Calculated properties

With GW (G₀W₀@HSE06), we obtain for Ga$_{3}$Ru (space group P4$_{2}$/mnm) (start: HSE06) a computed band gap of 0.75 eV.

With DFT-r2SCAN, we obtain for tetragonal GeS$_{2}$ (space group I$\bar{4}$2d) an electronic permittivity by r2SCAN of 5.52.

Calculations on HgSe (space group C2/c) with optB86b-vdW yield a computed least direct gap of 0.86 eV. Experimentally, HgSe (F-43m) has a band gap of 0.0 eV (zero-gap material).

Calculations on MgAl2H8 (space group C2/m) with DFT-r2SCAN yield a volume of 9.6 Å³/atom.

Calculations on Ni$_{5}$Fe$_{4}$Si$_{3}$ (space group Imm2) with DFT-r2SCAN yield a shear modulus of 51 GPa and a Young's modulus of 142 GPa.

Calculations on V$_{2}$CN (space group R$\bar{3}$m) (spin-unpolarized) with DFT-r2SCAN yield a density of 6.04 g/cm³, a cohesive energy of 6.30 eV/atom and a states at Fermi level of 0.50 per eV per atom.

Calculations on ramsdellite TiO$_{2}$ (space group Pnma) (spin-unpolarized) with r²SCAN+U yield a volume of 11.4 Å³/atom. In experiments on TiO2 (Pnma), the volume is 11.43 Å³/atom (diffraction).

With r²SCAN+rVV10, we obtain for VHfF$_{8}$ (space group Cmmm) a formation energy of -3.55 eV/atom.

Calculations on TiNaCl$_{5}$ (space group P1) (spin-unpolarized) with r²SCAN+U yield a density of 1.91 g/cm³.

With DFT-HSE06, we obtain for PtPdI$_{4}$ (space group P$\bar{1}$) a computed band gap of 1.32 eV.

With DFT-PBE, we obtain for Nb$_{4}$B$_{3}$C$_{2}$ (space group Cmcm) a shear modulus of 198.9 GPa and a Young's modulus of 484 GPa.

With r²SCAN+U, we obtain for MnMgO$_{2}$ (space group R$\bar{3}$m) a formation energy of -2.49 eV/atom.

With PBEsol+DMFT at 600 K, paramagnetic, we obtain for CsMoP2S7 (space group C2) (double counting: following, kelvin: 600) a gap of the paramagnet by DMFT of 1.1 eV, a paramagnet's largest lasting local moment along one axis by DMFT of 2.7 μB and a largest instantaneous local moment along one axis by DMFT of 2.95 μB.

With a constant relaxation time in r²SCAN with spin-orbit coupling, we obtain for SnRhTa (space group F$\bar{4}$3m) (temperature: 900, doping: 20) a Seebeck coefficient with 10²⁰ electrons per cm³ at 900 K from the bands alone of -233 μV/K and a Seebeck coefficient with 10²⁰ holes per cm³ at 900 K from the bands alone of 474 μV/K.

With DFT-r2SCAN, we obtain for AlNiSc (space group Cmcm) a shear modulus of 68 GPa and a Young's modulus of 172 GPa.

Calculations on AlGaCu$_{2}$Te$_{4}$ (space group I$\bar{4}$2m) with r²SCAN+rVV10 yield a density of 5.65 g/cm³, an energy above competing phases of 9 meV/atom and a cohesive energy of 3.48 eV/atom.